crystal, space group, system, theory, remark, result, expt.
PaO2, "Fm-3m, cubic", -, r²SCAN, -, mean atomic volume 13.4 Å3/atom, volume 13.90 Å³/atom (diffraction)
BiNa3O4, "P2/c, monoclinic", "Ge-on-Bi substitution (GeBi), 1 in 4", GGA-PBEsol, -, total spin moment per cell 0.999 μB; maximum local spin moment 0.378 μB, -
cristobalite-type BPO4, -, "Si-on-P substitution (SiP), 1 in 5", GGA-PBE, -, computed largest gap near E_F 7.182 eV; computed gap between the highest occupied and lowest unoccupied levels 0.000 eV, -
CoNiO2, "R-3m, rhombohedral", "(11-20)-oriented surface, 8.3 Å film", GGA-PBE, doubtful: it includes the strain energy of another functional's geometry, surface formation energy 1.33 J m-2, -
BiY3Cl12, "Im-3m, cubic", -, DFT-LDA, doubtful, hole effective mass (harmonic mean over directions) 1.709 m₀, -
wurtzite SiGe, P63mc, "(10-10) surface, 10.1 Å film, hydrogen-capped", HSE06@PBE, -, VBM depth below vacuum 4.77 eV, -
Li2H2SO5, "P21, monoclinic", -, MACE-MPA-0 (machine-learned potential), -, mean atomic volume 11.1 Å3/atom, volume 10.33 Å³/atom (diffraction)
GeSi2C2Sn, "P3m1, trigonal", "(11-20)-oriented surface, 5.2 Å film", GGA-PBEsol, -, conduction band minimum below the vacuum level 4.48 eV, -